DFT results

pyrite-type O₂Ru by PET-OMAD-S (machine-learned potential) (remark: without LO-TO splitting) → highest phonon wavenumber at q = 0 (without LO–TO splitting) 618 1/cm; vs measured: O2Ru (rutile, P42/mnm): highest zone-centre phonon 716 cm⁻¹ (single crystal, B2g, highest of Raman-active modes only, Raman scattering)
SrRuHgH₆ (strontium ruthenium mercury hydride) in R3m, rhombohedral by PET-OMat-S+D3(BJ) (machine-learned potential) (remark: without LO-TO splitting) → highest phonon wavenumber at q = 0 (without LO–TO splitting) 1832 1/cm
GeSiO4 in I41md, +1% uniaxial strain along [110] by DFT (r2SCAN) (remark: without LO-TO splitting) → highest phonon wavenumber at q = 0 (without LO–TO splitting) 908 1/cm
Ti3WPd2 in Cmmm, at 3 GPa by DFT (PBEsol) (remark: without LO-TO splitting) → highest phonon wavenumber at q = 0 (without LO–TO splitting) 268 1/cm
Ba₃HfZr₂O₉ (barium hafnium zirconium oxide) in P-3m1, trigonal, sheared by +2.25% between the [0001] and [11-20] axes by DFT (r2SCAN) (remark: without LO-TO splitting) → highest phonon wavenumber at q = 0 (without LO–TO splitting) 790 1/cm
C₂PV₄Zn in P-6m2, hexagonal by DFT (PBEsol) (remark: without LO-TO splitting) → highest phonon wavenumber at q = 0 (without LO–TO splitting) 700 1/cm
BeSe (beryllium selenide) in P4/nmm, tetragonal, uniaxial [100] strain of +1%, laterally clamped by GFN1-xTB (tight binding) (remark: without LO-TO splitting) → highest phonon wavenumber at q = 0 (without LO–TO splitting) 500 1/cm; vs measured: BeSe (F-43m): highest zone-centre phonon 501 cm⁻¹ (film, Raman scattering)
CN₃Ti₂W₂ in Pmm2, orthorhombic by DFT (PBEsol) (remark: without LO-TO splitting) → highest phonon wavenumber at q = 0 (without LO–TO splitting) 643 1/cm
KNaO in Cmce by Hartree-Fock (remark: without LO-TO splitting) → highest phonon wavenumber at q = 0 (without LO–TO splitting) 448 1/cm
BrFSn in C2/m, monoclinic, external pressure of 6 GPa by r2SCAN+rVV10 (remark: without LO-TO splitting) → highest phonon wavenumber at q = 0 (without LO–TO splitting) 282 1/cm
Pb₂CdSnSe₄ (lead cadmium tin selenide) in R3m, rhombohedral, uniaxial strain ε = -1.6% along [0001] by hybrid DFT (HSE06) (remark: without LO-TO splitting) → highest phonon wavenumber at q = 0 (without LO–TO splitting) 161 1/cm
ordered Ga₀.₅Al₀.₅Sb in Pmm2, orthorhombic by DFT (r2SCAN) (remark: without LO-TO splitting) → highest phonon wavenumber at q = 0 (without LO–TO splitting) 331 1/cm
wolframite InTaO4 in P2/c, +2.25% shear strain between [100] and [010] by DFT (r2SCAN) (remark: without LO-TO splitting) → highest phonon wavenumber at q = 0 (without LO–TO splitting) 821 1/cm; vs measured: unstrained InTaO4 (P2/c): highest zone-centre phonon 829 cm⁻¹ (powder, Raman scattering)
Ag₂KSbSe₄ in I-42m, tetragonal by rev-vdW-DF2 (remark: without LO-TO splitting) → highest phonon wavenumber at q = 0 (without LO–TO splitting) 225 1/cm
HfZrWC₂ (hafnium zirconium tungsten carbide) in R3m, rhombohedral by SevenNet-0 (machine-learned potential) (remark: without LO-TO splitting) → highest phonon wavenumber at q = 0 (without LO–TO splitting) 554 1/cm
ZrPt2SSe5 in P3m1 by r2SCAN+D3(BJ) (remark: without LO-TO splitting) → highest phonon wavenumber at q = 0 (without LO–TO splitting) 317 1/cm
ordered MgPbSe₀.₅Te₁.₅ in P-4m2, tetragonal by DFT (PBEsol) (remark: without LO-TO splitting) → highest phonon wavenumber at q = 0 (without LO–TO splitting) 258 1/cm
FrCdCl₃ (francium cadmium chloride) in Pm-3m, cubic by PET-MAD-S 1.6+D3(BJ) (machine-learned potential) (remark: without LO-TO splitting) → highest phonon wavenumber at q = 0 (without LO–TO splitting) 243 1/cm
TaMoIr2 in I-4m2 by MACE-MPA-0 (machine-learned potential) (remark: without LO-TO splitting) → highest phonon wavenumber at q = 0 (without LO–TO splitting) 158 1/cm
FeCo₄Ga₃ intermetallic in P4/mmm, tetragonal by DFT (PBEsol) (remark: without LO-TO splitting) → highest phonon wavenumber at q = 0 (without LO–TO splitting) 287 1/cm
Sc2B in P-3m1, on the lattice of Sc2C by optPBE-vdW (remark: without LO-TO splitting) → highest phonon wavenumber at q = 0 (without LO–TO splitting) 532 1/cm
SrWO4 in R-3m by DFT (r2SCAN) (remark: without LO-TO splitting) → highest phonon wavenumber at q = 0 (without LO–TO splitting) 832 1/cm; vs measured: SrWO4 (I41/a): highest zone-centre phonon 921 cm⁻¹ (room-temperature Raman scattering)
Sc4HfTiIr6 in C2/m, +1% biaxial strain in the (100) plane, other dimensions held by PET-OMat-S (machine-learned potential) (remark: without LO-TO splitting) → highest phonon wavenumber at q = 0 (without LO–TO splitting) 272 1/cm
Ni₄Au intermetallic in R-3m, rhombohedral, external pressure of 6 GPa by CHGNet 0.3.0 (machine-learned potential) (remark: without LO-TO splitting) → highest phonon wavenumber at q = 0 (without LO–TO splitting) 287 1/cm